A-site-ordered perovskite BiCu₃Mn₄O₁₂ was studied in derived from a Pourbaix diagram (r2SCAN, with tabulated energies of ions and oxides), where its maximum Pourbaix decomposition energy per Mn atom at pH 14 from 0.6 to 1.5 V equals 0.82 eV. Mn₂ScO₅(OH) (Cm) (pH: 14) was studied in derived from a Pourbaix diagram (r2SCAN, with tabulated energies of ions and oxides), where its maximum Pourbaix decomposition energy per Mn atom at pH 14 from 0.6 to 1.5 V equals 0.50 eV. Within derived from a Pourbaix diagram (r2SCAN+rVV10, with tabulated energies of ions and oxides), Cu2Mn3O8 (C2/m) is found to have a maximum Pourbaix decomposition energy per Mn atom at pH 14 from 0.6 to 1.5 V of 0.75 eV. Within derived from a Pourbaix diagram (r2SCAN, with tabulated energies of ions and oxides), CaNi3Mn4O12 (Im-3) is found to have a maximum Pourbaix decomposition energy per Mn atom at pH 14 from 0.6 to 1.5 V of 1.11 eV.